compound & symmetry & case & functional & remark & volume [Å³ per atom] & experiment \\
\hline
β-Sn & - & under uniaxial strain of +1.5% in the [100] direction & optB88-vdW & - & 28.6 & unstrained Sn (I41/amd): volume 27.06 Å³/atom (298 K, diffraction) \\
B$_4$P$_3$Sb & No. 156 & under uniaxial strain of +0.5% in the [1$\bar{1}$00] direction & PET-OMat-S (machine-learned potential) & - & 13.4 & - \\
CaRhNiSi$_2$ & No. 119 & under uniaxial strain of +1.2% in the [110] direction & r²SCAN & - & 15.9 & - \\
ordered Mg$_{0.5}$Cd$_{0.5}$S & No. 59 & - & PET-OMAD-S (machine-learned potential) & - & 18.6 & - \\
MgCdSeS & No. 25 & ε$_{biax}$ = -2.25% in the (001) plane & PET-OMAD-S (machine-learned potential) & - & 19.5 & - \\
Ru$_3$ZnAl$_4$ & No. 47 & - & PET-MAD-S 1.6 (machine-learned potential) & - & 13.5 & - \\
Zr$_2$Co & No. 140 & - & HSE03 & - & 18.3 & volume 18.62 Å³/atom (diffraction) \\
alpha-CdP$_2$ & - & - & PET-OMat-S (machine-learned potential) & - & 24.0 & volume 23.07 Å³/atom (diffraction) \\
CoGe$_2$ & No. 64 & ε$_{biax}$ = +0.75% in the (001) plane & r²SCAN & - & 14.3 & - \\
marcasite FeTe$_2$ & - & at a pressure of 3 GPa & PBEsol & - & 19.9 & FeTe2 (Pnnm) at ambient pressure: volume 21.44 Å³/atom (diffraction) \\
Ca$_2$MgF$_6$ & No. 139 & - & WC & - & 12.3 & - \\
Sr$_2$Co$_2$GaGe & No. 99 & - & r²SCAN & doubtful: it relaxed to a cell whose proportions differ from the given one's by over 8% & 24.1 & - \\